Computed values

- ordered Ga₀.₆₂₅Al₀.₃₇₅Te₀.₃₇₅Se₀.₆₂₅ in P3m1: MACE-MPA-0+D3(BJ) (machine-learned potential) volume 26.5 Å³ per atom
- Gd3RuO7 in Cmcm: GGA-PBEsol lattice constant a 10.57 Å, lattice constant b 7.242 Å, lattice constant c 7.377 Å, density 8.054 g/cm³, mean distance to the nearest neighbour 2.079 Å, shortest distance from O to its first shell of neighbours 1.943 Å; vs expt.: a = 10.643, b = 7.345, c = 7.38 Å (diffraction, on the paper's own axes)